SevenNet-0 (machine-learned potential) predicts that PdPt2CoSi4 (space group Pm) (remark: without LO-TO splitting) has a highest phonon wavenumber at q = 0 (without LO–TO splitting) of 359 1/cm.

PBEsol gives ordered Rb0.5Li0.5F (space group C2/c) (ε = +2% along [100], all other strain components zero) (remark: doubtful) a hole effective mass (harmonic mean over directions) of 5.667 m₀.

PBEsol gives Co4NiSi10 (space group R-3m) (+3% biaxial strain in the (0001) plane) a length of lattice vector a of 3.873 angstrom, a lattice parameter c of 45.24 angstrom, a volumetric mass density of 4.876 g/cc, an average nearest-neighbor distance ⟨dNN⟩ of 2.293 angstrom, a smallest first-neighbour distance of silicon of 2.258 angstrom and a longest Si bond length in the first coordination shell of 2.749 angstrom.

PET-OMAD-S (machine-learned potential) gives GaLa6Mg (space group P4/mmm) a VRH shear modulus G of 12.73 GPa, an aggregate Young's modulus Y (VRH) of 34.05 GPa, an elastic stiffness c11 of 49.85 GPa, an elastic stiffness c12 of 30.59 GPa, an elastic stiffness c13 of 25.63 GPa and an elastic stiffness c33 of 50.11 GPa.

r2SCAN predicts that LuTiSeO6 (space group P312) (on the lattice of LuTiSO6) has a calculated E_gap of 0.0 eV.

GFN1-xTB (tight binding) predicts that ordered W0.5Mo0.5S2 (space group Cm) (under biaxial strain of -2.4% in the (100) plane) has a volume per atom of 17 Å^3/atom.

PBE gives GaIn2ScN4 (space group Cmmm) a longest N bond length in the first coordination shell of 2.403 angstrom.

PBE gives MoReO6 (space group Cmmm) (under biaxial strain of +0.75% in the (100) plane) a strain energy per atom of 2.340 meV per atom and a mean in-plane stress (negative in compression) of 3.306 GPa.

PBEsol gives β-Ge3N4 (+0.5% strain applied along the [1-100] axis) a strain energy per atom of 0.179 meV per atom and a uniaxial stress (+ tensile, − compressive) of 1.054 GPa.

PET-OMat-S (machine-learned potential) predicts that MnAl2 (space group Fm-3m) has a longitudinal wave velocity of the polycrystalline aggregate of 6.406 km/s, a speed of sound (shear waves, polycrystal) of 3.470 km/s and a θD from elastic constants of 446.3 K.

PBEsol gives Co2IrTiSi4 (space group Pm) (at 12 GPa) a DOS within ~0.2 eV of EF of 0.665 states/eV per atom.

HSE06@PBE gives Au3KS2 (space group C2/m) (under biaxial strain of -0.75% in the (001) plane) a calculated lowest direct bandgap of 2.164 eV.

optB88-vdW predicts that InAu2 (space group P6_3/mmc) (at 2.5 GPa) has a DOS within ~0.2 eV of EF of 0.284 states/eV per atom.

revPBE gives HfZr5N6 (space group Pmmm) (remark: doubtful: it includes the strain energy of another functional's geometry) an enthalpy of formation of -1.8 eV atom⁻¹.

PBEsol gives Ga2AlN3 (space group Cc) (ε = -1.5% along [100], all other strain components zero) a calculated E_gap of 2.5 eV. When Ga2AlN3 (alloy, P63mc) is measured, the band gap is 4.09 eV (film, photoluminescence peak).

PBEsol gives CuCoLa2Sb4 (space group P-4m2) a calculated E_gap of 0.0 eV.

rSCAN gives cubic perovskite HfCaO3 a calculated lowest direct bandgap of 4.591 eV.

PBEsol gives AlGaO3 (space group Pnma) a volume per atom of 9 Å^3/atom.

PBE gives SnOsO (space group Pmn2_1) (under biaxial strain of +2.4% in the (001) plane, other dimensions fixed) a calculated E_gap of 0.3 eV.

PBEsol gives cubic SrSnO3 (space group Pm-3m) a volume per atom of 14 Å^3/atom. In experiments on SrSnO3 (Pnma), the volume is 13.13 Å³/atom (diffraction).

PBE predicts that Li2BiNbO6 (space group R3) (+2% biaxial strain in the (10-10) plane) has a lattice parameter c of 14.46 angstrom, a volumetric mass density of 5.830 g/cc, an average nearest-neighbor distance ⟨dNN⟩ of 1.993 angstrom, a smallest first-neighbour distance of lithium of 1.997 angstrom, a longest Li bond length in the first coordination shell of 2.304 angstrom and a strain component in the direction normal to (10-10) of -1.162 %.

LDA predicts that ordered Zr0.5Ti0.5O2 (space group I-4m2) has a volume per atom of 13 Å^3/atom.

TASK gives ordered GaP0.25As0.75 (space group P3m1) a calculated lowest direct bandgap of 1.505 eV. In experiments on GaP0.25As0.75 (alloy, F-43m), the band gap is 1.72 eV (film, photoluminescence).

r2SCAN+rVV10 predicts that HgSnS2 (space group R3m) (remark: without LO-TO splitting) has a highest phonon wavenumber at q = 0 (without LO–TO splitting) of 306 1/cm.